Compound	Space group	Case	Theory	Remark	Calculated band gap [eV]	experiment
HgZnPb2Bi4	I-4	-	HSE	-	0.00	-
Ga2Se2Te	I4_1md, #109	(100)-plane biaxial strain: +3%	MS1	-	1.77	-
ordered Mg0.2Zn0.8Se	R-3m, #166	-	mBEEF	-	0.00	-
Zn2CuNb	Cmmm, #65	-	PBEsol+DMFT	-	0.00	-
GeS2	I-42d	-1.2% biaxial strain in the (110) plane	rev-vdW-DF2	doubtful: it relaxed to a cell whose proportions differ from the given one's by over 8%	2.10	unstrained GeS2 (phase not stated): band gap 3.4 eV
Ga2Ru	Fddd, #70	pressure: 1.5 GPa	HSE	-	0.57	Ga2Ru (Fddd) at ambient pressure: band gap 0.36 eV (polycrystal, 95% dense, Arrhenius fit of resistivity above 500 K)
ordered Cs0.5Rb0.5AlS2	C2, #5	uniaxial strain ε = -1% along [010]	HSE	-	4.46	-
Al2CO	I-42d, #122	-	GW (G₀W₀@HSE06)	-	3.37	-
ZrWSi2	P2_1/m, #11	in the WTiSi2 lattice	GGA-PBEsol	-	0.00	-
Hg6S5Te	P3m1, #156	-	HSE	-	0.00	-
BSeF	Amm2, #38	-	r2SCAN+D3(BJ)	-	2.45	-
Al3CoRe2	P4/mmm, #123	-	WC	-	0.00	-